- Gd<sub>3</sub>InO<sub>6</sub> [C2/m]: r²SCAN net spin moment 0.0 Bohr magnetons per atom
- Pd<sub>2</sub>PbSn<sub>3</sub> [R3m]: r²SCAN net spin moment 0.0 Bohr magnetons per atom
- Sr<sub>7</sub>Co<sub>2</sub>O<sub>10</sub> [Immm]: r²SCAN net spin moment 0.0 Bohr magnetons per atom
- NaMn<sub>2</sub>AlO<sub>6</sub> [Cmcm]: r²SCAN+rVV10 (remark: the magnetic order is undecided) net spin moment 0.0 Bohr magnetons per atom
- Sc4Be3Ge4 [P3m1]: r²SCAN net spin moment 0.0 Bohr magnetons per atom
- AgCuTiCl<sub>6</sub> [R3]: HSE06 net spin moment 0.0 Bohr magnetons per atom
- MgTiO3 [R32]: r²SCAN+U net spin moment 0.0 Bohr magnetons per atom
- K2MnCrO4 [I-4]: r²SCAN+U net spin moment 0.4 Bohr magnetons per atom
- BaHg<sub>2</sub>Sn<sub>2</sub> [C2/m]: r²SCAN net spin moment 0.0 Bohr magnetons per atom
- UNpO<sub>2</sub>F<sub>4</sub> [Pmc2<sub>1</sub>]: r²SCAN+rVV10 net spin moment 0.6 Bohr magnetons per atom
- Ba2XeO6 [Fm-3m]: GGA-PBE net spin moment 0.0 Bohr magnetons per atom
- TlLu6Sc5O18 [P1]: HSE06 net spin moment 0.0 Bohr magnetons per atom
- (H<sub>3</sub>O)Cl<sub>5</sub> [Cm]: PBE+D3 net spin moment 0.0 Bohr magnetons per atom
- Li<sub>2</sub>In [Cmcm]: GGA-PBE net spin moment 0.0 Bohr magnetons per atom
- Ca<sub>4</sub>MnO<sub>5</sub> [P2<sub>1</sub>/m]: r²SCAN+U net spin moment 0.0 Bohr magnetons per atom
- Fe<sub>3</sub>Br<sub>5</sub>F<sub>2</sub> [P2/m]: r²SCAN+U+rVV10 net spin moment 0.3 Bohr magnetons per atom
- Li<sub>10</sub>O<sub>3</sub>I<sub>4</sub> [C2/m]: GGA-PBE net spin moment 0.0 Bohr magnetons per atom
- Sr<sub>3</sub>PbS<sub>4</sub> [Pm-3m]: GGA-PBE net spin moment 0.0 Bohr magnetons per atom
- BiNbO<sub>4</sub> [I4<sub>1</sub>/amd]: r²SCAN+rVV10 net spin moment 0.0 Bohr magnetons per atom
- CsMgAlF<sub>6</sub> [Imma]: r²SCAN0 net spin moment 0.0 Bohr magnetons per atom
- NaMgAlF6 [I-4]: r²SCAN net spin moment 0.0 Bohr magnetons per atom
- RbFeO<sub>2</sub> [Ima2]: r²SCAN+U+rVV10 net spin moment 0.0 Bohr magnetons per atom
- GdNi [Pm-3m]: GGA-PBE net spin moment 0.0 Bohr magnetons per atom [lab value: GdNi (orthorhombic CrB type, Cmcm): saturation moment per atom = 3.6 μB (earlier magnetization measurement)]
- BaMg<sub>2</sub>P<sub>2</sub> [P-3m1]: r²SCAN net spin moment 0.0 Bohr magnetons per atom
- Eu<sub>2</sub>BiO<sub>4</sub>Cl [P4mm]: r²SCAN+rVV10 (remark: the magnetic order is undecided) net spin moment 1.5 Bohr magnetons per atom
- CsZn4AsP2 [P4/mmm, no. 123]: r²SCAN net spin moment 0.0 Bohr magnetons per atom
- monoclinic Cu<sub>2</sub>GeS<sub>3</sub>: HSEsol net spin moment 0.0 Bohr magnetons per atom
- CrSBr [P4<sub>2</sub>/mmc]: GGA-PBE net spin moment 0.0 Bohr magnetons per atom [lab value: CrSBr (orthorhombic layered van der Waals, Pmmn): saturation moment per atom = 0.9167 μB (single crystal, in a saturating field, magnetization)]
- NbBrF8 [C2]: r²SCAN+rVV10 net spin moment 0.0 Bohr magnetons per atom
- Na5Ba2MnSi2 [Amm2]: r²SCAN net spin moment 0.0 Bohr magnetons per atom
- Sc<sub>6</sub>Be<sub>16</sub>Si<sub>7</sub> [P-6]: r²SCAN net spin moment 0.0 Bohr magnetons per atom
- Ag<sub>2</sub>Se [Im-3m]: GGA-PBE net spin moment 0.0 Bohr magnetons per atom